Calculated properties

compound; symmetry; system; method; result; expt.
rhombohedral TiRh₃Bi₁₂; R3̄; double counting: fixed, bands: r2scan, kelvin: 600; r²SCAN+DMFT at 600 K with a fixed double counting, paramagnetic; "DMFT-calculated electronic gap of the paramagnet 0.0 eV; DMFT mass enhancement 1/Z 1.09; Sommerfeld coefficient γ per formula unit from DMFT 16.6 mJ/(mol K²); largest dynamically screened local magnetic moment along a single axis in the paramagnetic phase (DMFT) 0.16 μB; largest DMFT instantaneous local moment m_inst along the spin quantisation axis 1.47 μB"; -
orthorhombic V₅Tc₅O₂₄; P2₁2₁2; -; DFT-HSE06; volume per atom 15.6 Å³/atom; -
tetragonal Be₄BP; I4₁/amd; -; DFT-r2SCAN; "shear modulus 134 GPa; Young modulus 300 GPa"; -
orthorhombic Ti₂Se₅; Cmcm; -; r²SCAN+rVV10; "mass density 4.84 g cm⁻³; formation energy ΔE_cp relative to the most competing phases 73 meV atom⁻¹; cohesion energy 4.38 eV/atom; total density of states (TDOS) at E_F 0.04 per eV per atom"; -
rhombohedral Cu₂OsSbO₆; R3̄; -; r²SCAN+U; "μ₀M (noncollinearity allowed) 0.00 T; net magnetisation per magnetic atom with non-collinear spins allowed 0.00 μB"; -
MnPdGa4; P42/mmc; -; DFT-r2SCAN; magnetization M 0.00 Bohr magnetons per atom; -
triclinic GaNbWO₆; P1̄; -; DFT-r2SCAN; formation energy from the elements -2.38 eV/atom; -
tetragonal NaAlO₂; I4̄2d; -; r²SCAN+rVV10; volume per atom 12.0 Å³/atom; -
tetragonal KCaRu₄P₄; P4/mmm; -; DFT-r2SCAN; "mass density 5.57 g cm⁻³; cohesion energy 5.07 eV/atom; total density of states (TDOS) at E_F 0.275 per eV per atom"; -
WN; Pm-3m; -; DFT-r2SCAN; "mass density 14.29 g cm⁻³; formation energy ΔE_cp relative to the most competing phases -14 meV atom⁻¹; cohesion energy 6.86 eV/atom; total density of states (TDOS) at E_F 0.26 per eV per atom"; WN (hexagonal, P-6m2): density = 15940 kg/m³
hexagonal CdO; P6₃/mmc; -; r²SCAN+rVV10; formation energy from the elements -1.24 eV/atom; CdO (monteponite, Fm-3m): formation enthalpy = -61.7 kcal/mol, or -1.34 eV/atom (298 K)
tetragonal Fe₃Ir₅B₂; P4/mbm; -; DFT-r2SCAN; "spin-spiral energy gain over the lowest collinear state 0.0 meV per magnetic atom; spin-spiral rotation angle per unit length 0 ° per nm; deviation from collinearity of the nearest mutually rotated spins in the spin spiral 0.00 °"; -
CoF3; C2/c; -; r²SCAN+U; volume per atom 12.0 Å³/atom; CoF3 (R-3c): volume = 12.09 Å³/atom (diffraction)
Cu4AlP2; Cm; -; r²SCAN+rVV10; magnetization M 0.00 Bohr magnetons per atom; -
monoclinic Al₄TaNb₃O₁₆; P2; -; DFT-r2SCAN; calculated VBM–CBM gap 3.76 eV; -
triclinic Tm₃B₄₉C₇; P1; -; DFT-r2SCAN; "mass density 4.17 g cm⁻³; formation energy ΔE_cp relative to the most competing phases 2 meV atom⁻¹"; -